Simulation summary

## Ba3ScN3 (space group P63/m)
DFT (r2SCAN) results
calculated VBM–CBM gap: 0.4 eV

## C1 Dy1 Mn2 Si1 (space group Cmcm)
DFT (r2SCAN) results
bulk modulus K: 122 GPa

## Li1 Ni2 Se2 (space group P-3m1)
DFT (r2SCAN) results
shear modulus μ: 21 GPa
Young's modulus (Y): 57 GPa

## olivine-type calcium thiosilicate
derived from HSE06, and from the study of self-trapping (r2SCAN, with the carrier's self-interaction removed), with any spin-orbit correction results
calculated bandgap with any SOC correction, minus the depth of the hole polaron level: 3.36 eV

## kesterite CZTSe
hybrid DFT (HSE06) results
net magnetization: 0.0 Bohr magnetons per atom

## In2 S3 Se1 Zn1 (space group P1)
r2SCAN+rVV10 results
net magnetization: 0.0 Bohr magnetons per atom

## Na1 Nd1 O2 (space group I4_1/amd)
hybrid DFT (HSE06) results
remark: 4f levels left out
calculated smallest direct band-gap energy E_g,dir: 4.97 eV
calculated electronic band gap E_g with SOC included: 4.87 eV

## monoclinic germanium phosphide, Ca interstitial
r2SCAN+rVV10, against HSE06's band edges results
donor level below the CBM: 0.57 eV
energy separation between the deepest defect level and the nearest band edge: 0.54 eV

## Ho1 Sc1 Te1 (space group P4/nmm)
r2SCAN+rVV10 results
formation energy per atom: -1.0 eV per atom

## cubic perovskite barium stannate
QSGW results
E_g^dir (QSGW): 4.63 eV
measured: smallest direct gap = 3.57 eV (cubic perovskite, single crystal, 300 K, STEM-EELS)

## Ba1 Mn1 O6 Te1 (space group P312)
DFT (r2SCAN) results
average volume per atom: 15 Å³ per atom

## Ba3 Mo2 O9 (space group R-3c), Ta replacing Mo
r2SCAN, against HSE06's band edges results
donor level below the CBM: 3.22 eV
acceptor transition level relative to the valence band maximum: 0.99 eV
energy separation between the deepest defect level and the nearest band edge: 0.99 eV

## B20 MnSi (space group P213)
DFT (r2SCAN) results
net magnetization: 1.0 Bohr magnetons per atom
measured: saturation moment per atom = 0.2 μB (B20, spontaneous moment per Mn; helimagnetic in zero field)

## As1 Na1 Zn1 (space group P4/nmm)
hybrid DFT (HSE06) results
average volume per atom: 21 Å³ per atom

## tetragonal potassium azide
DFT (r2SCAN) results
net magnetization: 0.0 Bohr magnetons per atom

## Al1 As8 In7 (space group F-43m), P interstitial
r2SCAN+rVV10, against HSE06's band edges results
donor level below the CBM: 0.56 eV
energy separation between the deepest defect level and the nearest band edge: 0.14 eV

## Ca1 Pb1 Zn1 (space group P6_3/mmc)
DFT (r2SCAN) results
net magnetization: 0.0 Bohr magnetons per atom

## Ce4 Ga1 Ni3 (space group Pmm2)
DFT (r2SCAN) results
remark: the magnetic order is undecided
net magnetization: 0.5 Bohr magnetons per atom

## Pr1 Pt2 Zn4 (space group P4_2/mnm), neutral Zn vacancy
DFT (r2SCAN) results
remark: 4f moments left out
M_tot(with vacancy) − M_tot(pristine): 0.00 μB

## B1 Fe2 Ni1 (space group I-4), (130)-oriented surface
DFT (r2SCAN) results
electron work function: 4.3 eV

## Hg1 Mg2 Se3 (space group Cc), Na replacing Hg
the study of a defect (r2SCAN+rVV10, against HSE06's band edges, with one trapped carrier's self-interaction removed) results
defect formation energy at mid-gap under the most favorable growth conditions: 0.61 eV

## Sr2ScSbO6 (space group P21/c), (001) surface
HSE06, as a correction to r2SCAN results
remark: from the mean of two faces 1.7 eV apart
E_vac − E_C (HSE06): 0.17 eV
HSE06 ionization potential: 5.95 eV

## As1 O4 Tl1 Zn1 (space group P2_1)
hybrid DFT (HSE06) results
calculated smallest direct band-gap energy E_g,dir: 4.58 eV

## Nb1 Sn1 (space group P6_3/mmc)
DFT (r2SCAN) results
theoretical density: 7.61 g/cm3
energy relative to competing phases: 415 meV/atom
cohesion energy: 4.60 eV per atom
total density of states (TDOS) at E_F: 0.72 per eV per atom